Simulation summary

CePt2GeSi [P4/nmm]
functional: r²SCAN
volume: 18 Å³ per atom

ruthenium oxide RuO3 [P6_322]
functional: r²SCAN
volume: 10 Å³ per atom

Li2PbUCl8 [P-1]
functional: r²SCAN+U
volume: 29 Å³ per atom

Ba2Zn3Ga5 [P-4m2]
functional: r²SCAN
volume: 22 Å³ per atom

Ca5SiO4(PO4)2 [P2_12_12_1]
functional: r²SCAN
volume: 13 Å³ per atom

Zr2BS [P63/mmc]
functional: r²SCAN
volume: 17 Å³ per atom

RbLuMgTe3 [P21/m]
functional: r²SCAN+rVV10
volume: 36 Å³ per atom

MnNi3 [Pmmm]
functional: r²SCAN
volume: 11 Å³ per atom
experiment: MnNi3 (Pm-3m): volume = 11.60 Å³/atom (diffraction)